Calculated properties

## cadmium indate (CdIn<sub>2</sub>O<sub>4</sub>) (space group P4<sub>1</sub>22)
r2SCAN results
formation energy: -1.63 eV atom⁻¹

## LiAu2I3 (space group C2/m)
r²SCAN+rVV10 results
calculated density: 6.61 g/cm3
cohesive energy per atom: 2.71 eV atom⁻¹

## Re<sub>3</sub>BC (space group P6<sub>3</sub>mc)
r2SCAN results
modulus of rigidity: 259 GPa
E-modulus: 640 GPa

## TlAuTe4 (space group P2/c)
r²SCAN+rVV10 results
magnetic moment: 0.00 μB/atom

## Tl2HgO2 (space group P21/c)
r²SCAN+rVV10 results
calculated density: 10.25 g/cm3
cohesive energy per atom: 2.83 eV atom⁻¹

## w-BN (space group P63mc)
r2SCAN results
formation energy: -1.30 eV atom⁻¹
expt.: formation enthalpy -263.2 kJ/mol (powder, 298.15 K, fluorine bomb calorimetry)

## Ba<sub>2</sub>YbWO<sub>6</sub> (space group Fm-3m)
r2SCAN results
volume per atom: 14.8 Å³ per atom

## Sr2CdWO6 (space group C2/m)
r2SCAN results
volume per atom: 13.7 Å³ per atom